Calculated properties

MnGa in Cmcm was studied in WC, where its magnetization M equals 1.42 μB per atom.

Within DFT-PBEsol, CrZnSn<sub>2</sub>O<sub>6</sub> in R3, rhombohedral is found to have a magnetization M of 0.33 μB per atom.

Within mBJ, LiFeSn<sub>2</sub>O<sub>6</sub> in R3, rhombohedral (remark: not the ground state) is found to have a magnetization M of 0.50 μB per atom.

L12 Mn<sub>3</sub>Ge ((001)-plane biaxial strain: -2%) was studied in LAK, where its magnetization M equals 2.90 μB per atom. In experiments on unstrained Mn3Ge (D0_22, I4/mmm), the saturation moment per atom is 0.23 μB (298 K, composition Mn3.4Ge).

Within HISS, Fe<sub>2</sub>Si (diiron silicide) in P-3m1, trigonal ((0001)-plane biaxial strain: -0.5%) is found to have a magnetization M of 1.68 μB per atom.

Within r2SCAN+rVV10, Ba2LaRuO6 in P-1 (-0.5% biaxial strain in the (100) plane) (remark: not the ground state) is found to have a magnetization M of 0.30 μB per atom.

Within DFT-r2SCAN, MnGa<sub>2</sub>Sn<sub>6</sub> in P-62m, hexagonal (remark: not the ground state) is found to have a magnetization M of 0.36 μB per atom.

L10 CoPd was studied in PBEsol+SOC (remark: not the ground state), where its magnetization M equals 0.00 μB per atom. When CoPd (alloy, Fm-3m) is measured, the saturation moment per atom is 1.165 μB (magnetic induction).

Within GAM, Co3InN in Pm-3m is found to have a magnetization M of 0.65 μB per atom.

Within DFT-PBEsol, Mg<sub>2</sub>YRu<sub>2</sub> in I4/mmm, tetragonal is found to have a magnetization M of 0.17 μB per atom.

ZrCoNi<sub>4</sub> in F-43m, cubic (at 2.5 GPa) was studied in r2SCAN+rVV10, where its magnetization M equals 0.43 μB per atom.

Within DFT-r2SCAN, epsilon-tricobalt nitride is found to have a magnetization M of 0.93 μB per atom.

Within DFT-PBEsol, ZnMn<sub>3</sub>Te<sub>4</sub> in R3m, rhombohedral (remark: not the ground state) is found to have a magnetization M of 1.86 μB per atom.

Within HISS, Fe<sub>2</sub>Al<sub>3</sub> in P-3m1, trigonal is found to have a magnetization M of 0.00 μB per atom.

Within DFT-HSE06, Ca<sub>2</sub>VO<sub>3</sub> in Immm, orthorhombic (+1.6% axial strain along [010] at fixed cross-section) is found to have a magnetization M of 0.00 μB per atom.

BaRhPO<sub>6</sub> in P312, trigonal was studied in DFT (LDA), where its magnetization M equals 0.00 μB per atom.

CrGe<sub>4</sub> in Im-3m, cubic was studied in DFT-HSE06, where its magnetization M equals 0.54 μB per atom.

ThCr2Si2-type GdIr<sub>2</sub>Si<sub>2</sub> ((001)-plane biaxial strain: -2%) was studied in rev-vdW-DF2+U+SOC, where its magnetization M equals 0.00 μB per atom.

Within LDA+SOC, MoN2F4 in P-1 (+0.8% uniaxial strain along [100]) is found to have a magnetization M of 0.28 μB per atom.

HfV<sub>2</sub>S<sub>3</sub>Se<sub>3</sub> in P3m1, trigonal (at the lattice parameters of HfSn<sub>2</sub>S<sub>3</sub>Se<sub>3</sub>) was studied in EV93, where its magnetization M equals 0.24 μB per atom.

NbFeP in F-43m, cubic (at the lattice parameters of NbFeAs) was studied in TASK, where its magnetization M equals 0.00 μB per atom.

VAu in P4/nmm, tetragonal (at 16 GPa) was studied in BEEF-vdW, where its magnetization M equals 0.15 μB per atom.

Within DFT-PBEsol, EuAgBi in P63mc is found to have a magnetization M of 2.33 μB per atom.

Within optB88-vdW, Ni<sub>5</sub>Au in P4/mmm, tetragonal is found to have a magnetization M of 0.45 μB per atom.